Simulation summary

r2SCAN meta-GGA gives orthorhombic LiSr5Si2Bi (Imm2, No. 44) a cell volume per atom of 37.4 A^3/atom.

r2SCAN+U+rVV10 gives Li5V2Mo3O10 (C2/m) a cell volume per atom of 9.6 A^3/atom.

r2SCAN meta-GGA predicts that tetragonal Rb4Na2Pd3H6 (I4/mmm, No. 139) has a cell volume per atom of 20.7 A^3/atom.

r2SCAN meta-GGA predicts that monoclinic K3Fe4Ni2As6 (C2/m, No. 12) has a magnetic moment per atom of 0.00 Bohr magnetons per atom.

r2SCAN+U gives orthorhombic KAgVF7 (Imma, No. 74) a magnetic moment per atom of 0.00 Bohr magnetons per atom.

r2SCAN meta-GGA predicts that BaMn2N2 (I-4m2) has a ΔH_f of -0.59 eV atom⁻¹.

DFT (PBEsol) gives monoclinic Eu2Si2O7 (C2/m, No. 12) a PBEsol bandgap without the f bands for the valence state in the Hubbard-I approximation of 4.5 eV.

DFT (PBE) predicts that monoclinic K3BS3 (P21/m, No. 11) has a calculated E_g (direct) of 2.77 eV.

HSE06 hybrid DFT gives tetragonal AlVO4 (I-4, No. 82) a calculated E_g of 5.01 eV.

r2SCAN meta-GGA gives YO(OH) (P21/m) a crystal density of 4.58 g/cc, an E_hull (compound itself excluded from the hull) of -24 meV atom⁻¹ and an E_coh per atom of 5.89 eV atom⁻¹.

r2SCAN+U gives KCr2F6 (I212121) a ΔH_f of -2.87 eV atom⁻¹.

r2SCAN+U predicts that monoclinic CoAs2O7 (C2, No. 5) has a cell volume per atom of 11.2 A^3/atom.

vdW-DF3-opt2 predicts that monoclinic Bi2ZnTiO6 (Cm, No. 8) has a ΔH_f of -1.96 eV atom⁻¹.

r2SCAN+U gives monoclinic CoCrF6 (P21/c, No. 14) a ΔH_f of -2.59 eV atom⁻¹.

r2SCAN+U predicts that CaCo2MnO6 (Cmcm) has a ΔH_f of -1.91 eV atom⁻¹.

r2SCAN meta-GGA gives orthorhombic Li4TiO4 (Cmcm, No. 63) an oxidation potential vs. Li metal of 2.97 V, a reductive stability limit versus lithium metal of 0.17 V, a first-step Li extraction capacity of 96 mAh/g, a first-step Li uptake capacity of 576 mAh/g and an ESW width vs Li of 2.80 V.

HSE06 hybrid DFT gives hexagonal KSnAs (P63mc, No. 186) a calculated E_g (direct) of 0.85 eV.

r2SCAN meta-GGA predicts that tetragonal KLiO (P4/nmm, No. 129) has a compression modulus of 44 GPa.

r2SCAN+rVV10 predicts that tetragonal BaNiC2 (I-4m2, No. 119) has a shear modulus of elasticity of 21 GPa and a Young's modulus (Y) of 58 GPa.

DD-r2SCANH predicts that monoclinic KC2N3 (C2, No. 5) has a DD-r2SCANH minimum direct gap minus fundamental gap of 0.00 eV.

r2SCAN+D4 predicts that trigonal (PSCl3)(SCl3)(PCl6) (P3m1, No. 156) has a ΔH_f of -0.51 eV atom⁻¹.

r2SCAN meta-GGA predicts that tetragonal TlInTe2 (I4/mcm) has a crystal density of 6.99 g/cc and an E_hull (compound itself excluded from the hull) of -76 meV atom⁻¹.

r2SCAN meta-GGA predicts that monoclinic Ca3Mn2CoSi3 (C2/m, No. 12) has a crystal density of 3.44 g/cc, an E_hull (compound itself excluded from the hull) of 68 meV atom⁻¹, an E_coh per atom of 3.96 eV atom⁻¹ and a DOS at the Fermi level of 0.26 per eV per atom.

r2SCAN meta-GGA gives tetragonal BaAg2GeS4 (I-42m, No. 121) a cell volume per atom of 23.7 A^3/atom. In the lab, BaAg2GeS4 (I-42m) shows a volume of 23.36 Å³/atom (diffraction).

r2SCAN meta-GGA gives tetragonal LuW4N (I4/mmm, No. 139) a cell volume per atom of 15.0 A^3/atom.

r2SCAN meta-GGA predicts that ScBeAl (P-62m) (no spin) has a shear modulus of elasticity of 67 GPa and a Young's modulus (Y) of 159 GPa.

r2SCAN+rVV10 predicts that FeRh2O4(OH) (Imm2) has a magnetic moment per atom of 0.00 Bohr magnetons per atom.

r2SCAN meta-GGA gives V5O11 (C2/m) a calculated E_g of 0.00 eV.

r2SCAN+rVV10 gives Cs2(N3)Br (P4/mmm) a ΔH_f of -0.83 eV atom⁻¹.

r2SCAN+U predicts that trigonal Li2Fe(SO4)2 (P-3, No. 147) (remark: the magnetic order is undecided) has a magnetic moment per atom of 0.31 Bohr magnetons per atom.

r2SCAN meta-GGA predicts that tetragonal EuOs4B4 (P42/nmc, No. 137) has a cell volume per atom of 12.0 A^3/atom.

r2SCAN meta-GGA predicts that tetragonal Co3TiSe4 (P-4, No. 81) has a calculated E_g of 0.22 eV.